- NaAgH2O2 in Pm, #6: revPBE N(E) within ~0.2 eV of E_F 0.036 states/eV per atom
- AgNiSn in I4/mmm, #139: DFT (PBEsol) N(E) within ~0.2 eV of E_F 0.405 states/eV per atom, polycrystalline shear modulus in the Voigt-Reuss-Hill approximation 39.51 GPa, VRH Young's modulus 107.2 GPa, single-crystal elastic constant C11 152.4 GPa, single-crystal elastic constant C12 125.0 GPa, single-crystal elastic constant C13 95.52 GPa
- MoReS4 in P-6m2, #187, P = 1 GPa: DFT (LDA) N(E) within ~0.2 eV of E_F 0.536 states/eV per atom, maximum spin magnetic moment on a single atom 0.000 μ_B
- Ag2I3 in R-3c, #167, P = 4.5 GPa: DFT (PBEsol) N(E) within ~0.2 eV of E_F 0.842 states/eV per atom
- AlNi2Cu2 in R-3m, #166: revPBE N(E) within ~0.2 eV of E_F 0.693 states/eV per atom
- NbCrCN in P3m1, #156, constrained to the NbMoCN lattice: DFT (PBE) (remark: doubtful) N(E) within ~0.2 eV of E_F 0.556 states/eV per atom, average Fermi velocity 2.155 10⁵ m/s, intraband plasma frequency ω_p (isotropic average) 2.769 eV, Drude plasma frequency for light polarized in the basal plane 3.056 eV, bare c-axis plasma frequency ω_p,c 2.081 eV, mean ρ_0 × λ over crystal directions 17.43 10⁻¹⁶ Ω m²
- TaAl in P4/mmm, #123: DFT (PBE) (remark: doubtful) N(E) within ~0.2 eV of E_F 0.355 states/eV per atom
- In4Sb3As in P3m1, #156, constrained to the Ga4Sb3As lattice: DFT (PBE) N(E) within ~0.2 eV of E_F 0.028 states/eV per atom
- CrNbSe4 in P-6m2, #187: DFT (LDA) (remark: doubtful) N(E) within ~0.2 eV of E_F 0.499 states/eV per atom
- Mg2CuGeO4 in Cm, #8: DFT (PBE) N(E) within ~0.2 eV of E_F 0.338 states/eV per atom
- CsCl-type FeAl, under uniaxial strain of -1% in the [001] direction: DFT (LDA) N(E) within ~0.2 eV of E_F 1.091 states/eV per atom, average Fermi velocity 3.204 10⁵ m/s, spin polarization around the Fermi energy -64.40 %, maximum spin magnetic moment on a single atom 0.686 μ_B [expt.: unstrained FeAl (Pm-3m): ordered moment 0 μB (for Fe)]
- Hf2ZrMoC4 in C2/m, #12, +4.5% shear deformation between [100] and [010]: LDA (VWN) N(E) within ~0.2 eV of E_F 0.359 states/eV per atom
- V2NbCN2 in Pm: rVV10 N(E) within ~0.2 eV of E_F 0.254 states/eV per atom
- Ag2CuGe in P3m1, at 5 GPa: DFT (PBE) N(E) within ~0.2 eV of E_F 0.325 states/eV per atom
- Li2ZnAl in Fm-3m, #225: DFT (PBEsol) N(E) within ~0.2 eV of E_F 0.267 states/eV per atom
- TaWS3Se, freestanding sheet, uniaxial ΔL/L_0 = -1% along the in-plane direction orthogonal to a shortest lattice vector: r²SCAN+rVV10 N(E) within ~0.2 eV of E_F 0.450 states/eV per atom
- Sr2HfNbO6 in P4/mmm: AM05 N(E) within ~0.2 eV of E_F 0.227 states/eV per atom
- rocksalt YBi in Fm-3m, #225: DFT (r2SCAN) N(E) within ~0.2 eV of E_F 0.112 states/eV per atom, polycrystalline shear modulus in the Voigt-Reuss-Hill approximation 36.13 GPa, VRH Young's modulus 89.94 GPa, single-crystal elastic constant C11 138.6 GPa, single-crystal elastic constant C12 18.76 GPa, single-crystal elastic constant C44 25.43 GPa
- GeIn2S2Te2 in R3m, #160, P = 1.5 GPa: DFT (LDA) N(E) within ~0.2 eV of E_F 0.417 states/eV per atom
- VNbSiN in R3m, #160, P = 6 GPa: DFT (PBEsol) N(E) within ~0.2 eV of E_F 0.902 states/eV per atom, average Fermi velocity 3.123 10⁵ m/s
- KNiS6I in P312, #149: DFT (PBEsol) N(E) within ~0.2 eV of E_F 0.598 states/eV per atom
- Pb4C3Ge in Amm2, +2% uniaxial strain along [001]: DFT (PBEsol) N(E) within ~0.2 eV of E_F 0.196 states/eV per atom, energy relative to the unstrained structure 1.869 meV atom⁻¹, uniaxial stress (tension positive) 1.424 GPa
- CaIn2Si2 in P4mm, #99: PW91 (remark: doubtful) N(E) within ~0.2 eV of E_F 0.169 states/eV per atom
- rocksalt LaSb, +1% (001) biaxial strain: rSCAN (remark: doubtful) N(E) within ~0.2 eV of E_F 0.076 states/eV per atom
- RuCo5 in Amm2, #38, +3% (100) biaxial strain: WC N(E) within ~0.2 eV of E_F 1.160 states/eV per atom, spin polarization around the Fermi energy -11.65 %, maximum spin magnetic moment on a single atom 1.733 μ_B
- cubic double perovskite Ba2CaOsO6: DFT (LDA) N(E) within ~0.2 eV of E_F 0.646 states/eV per atom, spin polarization around the Fermi energy 31.98 %, maximum spin magnetic moment on a single atom 0.610 μ_B
- YPSe2Te2 in P-6m2, #187: PBE+D3(BJ) N(E) within ~0.2 eV of E_F 0.431 states/eV per atom
- MoTaSnSe6 in P3m1, #156, P = 4 GPa: DFT (LDA) N(E) within ~0.2 eV of E_F 0.355 states/eV per atom
- Mn6RuPdN2 in P4/mmm, #123: DFT (LDA) (remark: doubtful) N(E) within ~0.2 eV of E_F 1.063 states/eV per atom, spin polarization around the Fermi energy 20.60 %, maximum spin magnetic moment on a single atom 2.958 μ_B
- Ti2NbN3 in Immm, #71, +0.75% (001) biaxial strain: DFT (r2SCAN) N(E) within ~0.2 eV of E_F 0.411 states/eV per atom, energy relative to the unstrained structure 1.815 meV atom⁻¹, ⟨σ_∥⟩ (tension positive) 4.189 GPa
- SnPb3C2Ge2 in P3m1, #156: PW91 N(E) within ~0.2 eV of E_F 0.242 states/eV per atom
- VGa2 in P6222: DFT (PBEsol) N(E) within ~0.2 eV of E_F 0.866 states/eV per atom